DFT results

PBEsol gives PtIr2 (P-3m1) (remark: without LO-TO splitting) a top optical phonon of 190 cm⁻¹.
In experiments on ZnGeP2 (I-42d), the volume is 20.05 Å³/atom (diffraction). PBEsol gives chalcopyrite ZnGeP2 (I-42d) a volume of 19.7 Å³ per atom.
SevenNet-0 (machine-learned potential) predicts that Cu3S2Se (R3m) has a volume of 18.7 Å³ per atom.
r2SCAN gives GeMg4SeTe4 (I4/mmm) (at 4 GPa) (remark: doubtful) a mean electronic relative permittivity of 12.01 and a long-wavelength refractive index (mean over directions) of 3.465.
PET-OMAD-S (machine-learned potential) gives indium(II) oxide (InO) (I4/mmm) (remark: without LO-TO splitting) a top optical phonon of 504 cm⁻¹.
mBEEF predicts that BaZn2SnGe (Imm2) has a density of states within about 0.2 eV of the Fermi level of 0.266 states/eV per atom.
PBEsol predicts that SrLi2Rb2P2 (R-3m) has a bulk modulus of 7 GPa.
r2SCANh predicts that In2AlGaSe6 (P1) (at 2 GPa) has a computed smallest direct gap of 2.059 eV.
PBEsol gives Ga7P4As3 (R3m) (on the lattice of Al7P4As3) (remark: without LO-TO splitting) a top optical phonon of 369 cm⁻¹.
optB88-vdW predicts that ordered Ga0.5Al0.5N (R3m) has a computed band gap of 2.65 eV.
HSE06+D3(BJ) gives Ta2Se (P4/nmm) (-1.6% uniaxial strain along [110]) (remark: without LO-TO splitting) a top optical phonon of 234 cm⁻¹.
PET-OMAD-S (machine-learned potential) gives CoCs2S2F (P-3m1) a bulk modulus of 56 GPa.
PBEsol gives Li6SbO5I (F-43m) (on the lattice of Li6PO5I) a static permittivity of 8.9.
r2SCAN predicts that PbFe2I6 (C2/m) has a computed band gap of 0.97 eV.
PBEsol gives HgCdZn2S3Se (Amm2) a mean electron mass of 0.08 electron masses.
SevenNet-0 (machine-learned potential) predicts that Sr2CaZn (P4mm) has a volume of 39.1 Å³ per atom.
evGW0@r2SCAN predicts that SrPbS2 (R-3m) has a computed smallest direct gap of 2.719 eV.
r2SCAN predicts that WZr3 (Immm) (on the lattice of Ta3W) has a density of states within about 0.2 eV of the Fermi level of 1.144 states/eV per atom, a mean Fermi velocity of 4.287 10⁵ m/s, a Drude plasma energy (mean over directions) of 6.795 eV and a resistivity times mean free path, ρλ (mean over directions) of 5.827 10⁻¹⁶ Ω m².
r2SCAN predicts that HgCd4SSe4 (R3m) (+0.8% biaxial strain in the (0001) plane) has an energy relative to the unstrained cell of 0.967 meV/atom and a mean in-plane stress, positive in tension of 0.684 GPa.
PBEsol predicts that Cu4Ag2AsPS8 (Pm) has an energy of formation of -0.24 eV per atom.
PBEsol predicts that GaAlBaB2O7 (R3) (+1.2% uniaxial strain along [11-20]) (remark: without LO-TO splitting) has a top optical phonon of 1280 cm⁻¹.
PET-OMat-S (machine-learned potential) gives Tl2HSCl (P4mm) a volume of 27.2 Å³ per atom.
r2SCAN predicts that Cd5HgS4Se2 (P-3m1) (remark: without LO-TO splitting) has a top optical phonon of 258 cm⁻¹.
PBEsol predicts that YSc2Cu3O6 (C2/m) (remark: doubtful: it relaxed to a cell whose proportions differ from the given one's by over 8%) has a mean electron mass of 0.65 electron masses.
r2SCAN+D3(BJ) gives Cu2GeCl6 (R-3) a lowest optical phonon at the zone centre (negative if imaginary) of 50.99 cm⁻¹.
r2SCAN predicts that Pt2RhRu (P4/mmm) has a volume of 14.5 Å³ per atom.
r2SCAN predicts that LaCaS2 (P4/mmm) has an elastic constant C13 of 23.55 GPa, an elastic constant C33 of 169.4 GPa, an elastic constant C44 of 30.83 GPa, a Poisson's ratio (Hill average) of 0.253, a longitudinal speed of sound in a polycrystal of 5.636 km/s and a transverse speed of sound in a polycrystal of 3.242 km/s.
r2SCAN predicts that SrBaI2Br2 (Pmn2_1) has an energy of formation of -2.41 eV per atom.
revTPSS predicts that Cu3YAs2 (P-3m1) (on the lattice of YCu3P2) has a density of states within about 0.2 eV of the Fermi level of 0.090 states/eV per atom.
r2SCAN+rVV10 gives Zn2Hg2BeSe5 (I-4m2) an energy of formation of -0.57 eV per atom.
PBEsol predicts that YAcNa2S4 (P2/m) (at 3 GPa) has a lowest optical phonon at the zone centre (negative if imaginary) of 59.54 cm⁻¹.
r2SCAN+SOC predicts that Cu4Zr6TiSc (I4mm) has a density of states within about 0.4 eV of the Fermi level of 0.691 states/eV per atom.